Task: estimate the WC result for Ge2Sc2Se5 in P-3m1 (on the lattice of Ge2Ga2Se5).
Answer: calculated lowest direct bandgap 0.682 eV

Q: What does HSE06@PBE give for K2NaCl3 in P-3m1 (-1.2% biaxial strain in the (0001) plane)?
A: The calculated lowest direct bandgap is 6.305 eV.

Task: estimate the PET-MAD-S 1.6 (machine-learned potential) result for orthorhombic ZnMgO2 in Pmn21, #31 (-2.4% axial strain along [001] at fixed cross-section).
Answer: lowest Γ-point phonon frequency excluding acoustic modes (imaginary reported as negative) 75.62 cm^-1

Q: What does HSEsol give for tetragonal Ti2CaBaO6 in P4mm, #99 (biaxially strained by +3% in the (001) plane)?
A: The calculated band gap is 3.12 eV.

Q: What does EAM (force field) give for rhombohedral Al2Cu3Co2 in R3m, #160 (biaxially strained by -1% in the (0001) plane)?
A: The volume is 12.7 Å³ per atom.

Task: estimate the PBEsol+D3(BJ) result for trigonal Te in P3121 (+2% biaxial strain in the (0001) plane, other dimensions held).
Answer: energy relative to the unstrained structure 6.013 meV atom⁻¹ and ⟨σ∥⟩ (tension positive) 1.579 GPa

Task: estimate the WC result for B2 RuZr.
Answer: electronic density of states near the Fermi level (within about 0.2 eV) 0.316 states/eV per atom

Q: What does optB88-vdW give for Mg4Zn3O7 in R-3m?
A: The harmonic mean of the directional hole effective masses is 1.257 mₑ.

Q: What does optB88-vdW give for monoclinic Al2GaIn2Sb5 in Cm, #8 (biaxially strained by -3% in the (001) plane)?
A: The harmonic mean of the directional hole effective masses is 0.072 mₑ.

Task: estimate the PBE result for rhombohedral Sn2CGe in R3m, #160.
Answer: unit-cell parameter a 3.971 Å, length of lattice vector c 20.13 Å, density 5.835 g/cc, average nearest-neighbor distance ⟨dNN⟩ 2.351 Å, minimum first-shell distance around Ge 2.578 Å and longest Ge bond length in the first coordination shell 2.688 Å

Q: What does PET-MAD-S 1.6 (machine-learned potential) give for Ag3In3PbSb in Pm?
A: The volume is 24.4 Å³ per atom.

Task: estimate the MACE-MPA-0 (machine-learned potential) result for rhombohedral TiHfC in R3m, #160 (remark: without LO-TO splitting).
Answer: highest-frequency Γ mode without LO–TO splitting 466 cm^-1

Task: estimate the r2SCAN result for famatinite Cu3SbS4 (biaxially strained by +3% in the (100) plane).
Answer: electronic density of states near the Fermi level (within about 0.2 eV) 0.165 states/eV per atom, energy relative to the unstrained structure 8.409 meV atom⁻¹ and ⟨σ∥⟩ (tension positive) 2.357 GPa

Q: What does MACE-MPA-0+D3(BJ) (machine-learned potential) give for cubic Ga4ZnCdO8 in F-43m, #216?
A: The formation energy from the elements is -1.92 eV per atom.

Task: estimate the PET-OMAD-S+D3(BJ) (machine-learned potential) result for Ruddlesden–Popper Ta2SrLi2O7 in I4/mmm, #139 ([001] axis strained uniaxially by +1.5%).
Answer: volume 11.5 Å³ per atom
As measured, unstrained Ta2SrLi2O7 (I4/mmm) has a volume of 11.83 Å³/atom (diffraction).

Q: What does PET-OMAD-S (machine-learned potential) give for trigonal AlYN2 in P3m1, #156?
A: The lowest Γ-point phonon frequency excluding acoustic modes (imaginary reported as negative) is 32.90 cm^-1.

Q: What does MACE-MPA-0 (machine-learned potential) give for orthorhombic GeZr2SiO8 in Cmm2, #35?
A: The volume is 11.0 Å³ per atom.

Task: estimate the SevenNet-l3i5 (machine-learned potential) result for tetragonal TaAlBa2O6 in P4/mmm, #123.
Answer: elastic stiffness constant C44 112.0 GPa, Poisson's ratio from the Hill-averaged bulk and shear moduli 0.233, longitudinal acoustic velocity (polycrystalline average) 6.221 km s⁻¹, S-wave velocity of the polycrystalline material 3.670 km s⁻¹ and θD from elastic constants 511.0 K

Q: What does SevenNet-0 (machine-learned potential) give for orthorhombic Pb5Zn3O8 in Imm2, #44 (remark: doubtful: it relaxed to a cell whose proportions differ from the given one's by over 8%)?
A: The volume is 22.7 Å³ per atom.

Task: estimate the r2SCAN result for Ge3Pb5O8 in Imm2 (remark: doubtful: it includes the strain energy of another functional's geometry).
Answer: formation energy from the elements -1.26 eV per atom

Task: estimate the SevenNet-l3i5+D3(BJ) (machine-learned potential) result for rhombohedral W3MoS8 in R3m, #160 (biaxially strained by -0.75% in the (0001) plane).
Answer: volume 17.1 Å³ per atom

Task: estimate the PBEsol result for hexagonal V2SbTe in P-6m2, #187 (constrained to the Cr2SbTe lattice).
Answer: calculated band gap 0.00 eV

Q: What does PBE+D3 give for rhombohedral As in R-3m, #166?
A: The electronic density of states near the Fermi level (within about 0.2 eV) is 0.432 states/eV per atom and the mean Fermi speed is 15.86 10⁵ m/s.

Q: What does optB88-vdW give for tetragonal CrCuKN2 in P-4m2, #115?
A: The net magnetization is 0.40 Bohr magnetons per atom.